First-principles data

TiNbZn2 in P4/mmm was studied in r2SCAN, where its cell length a equals 3.982 Å, its c-axis length equals 3.903 Å, its theoretical density equals 7.287 g/cc and its average nearest-neighbor distance equals 2.788 Å. Within r2SCAN, V4MoAl in P4/mmm is found to have a cell length a of 3.075 Å, a c-axis length of 8.816 Å, a theoretical density of 6.507 g/cc, an average nearest-neighbor distance of 2.587 Å and a mean bond length at the Mo site for 14-fold coordination of 2.810 Å. As measured, unstrained Bi2Se3 (tetradymite, R-3m) has a density of 7.51 g/cm³. Within r2SCAN, bismuth selenide in P2_1/m (-3% biaxial strain in the (100) plane) is found to have a cell length a of 7.634 Å, a lattice parameter b of 4.037 Å, a c-axis length of 10.07 Å, a theoretical density of 7.009 g/cc, an average nearest-neighbor distance of 2.833 Å and a minimum first-shell distance around Bi of 2.829 Å. Experimentally, unstrained PdCoO2 (3R delafossite, R-3m) has a = 2.83, c = 17.745 Å (powder X-ray diffraction). Within r2SCAN, PdCoO2 delafossite (+0.8% biaxial strain in the (10-10) plane) is found to have a cell length a of 2.817 Å, a c-axis length of 17.90 Å, a theoretical density of 7.935 g/cc, an average nearest-neighbor distance of 1.923 Å, a minimum first-shell distance around O of 1.893 Å and a first-shell O bond distance (max.) of 2.015 Å. Ga2Al3P4As in Imm2 (at 4 GPa) was studied in HSE06, where its cell length a equals 3.844 Å, its lattice parameter b equals 3.845 Å, its c-axis length equals 27.16 Å, its theoretical density equals 3.468 g/cc, its average nearest-neighbor distance equals 2.347 Å and its minimum first-shell distance around P equals 2.340 Å. Within r2SCAN, SrAuCuSi2 in I-4m2 (-0.8% uniaxial strain along [001]) is found to have a cell length a of 4.295 Å, a c-axis length of 10.04 Å, a theoretical density of 7.251 g/cc, an average nearest-neighbor distance of 2.618 Å, a minimum first-shell distance around Sr of 3.265 Å and a first-shell Sr bond distance (max.) of 3.303 Å. zinc blende SiGe in F-43m was studied in r2SCAN, where its cell length a equals 5.544 Å, its theoretical density equals 3.926 g/cc, its average nearest-neighbor distance equals 2.401 Å, its minimum first-shell distance around Si equals 2.401 Å and its first-shell Si bond distance (max.) equals 2.401 Å. When BaAg2SiSe4 (I-42m) is measured, a = 7.066, c = 8.233 Å (tetragonal) and the density is 5.631 g/cm³ (tetragonal, calculated from X-ray cell). Within HSE06, BaAg2SiSe4 in I-42m is found to have a cell length a of 7.099 Å, a c-axis length of 8.417 Å, a theoretical density of 5.457 g/cc, an average nearest-neighbor distance of 2.525 Å and a mean shortest distance from Se to any other atom of 2.274 Å.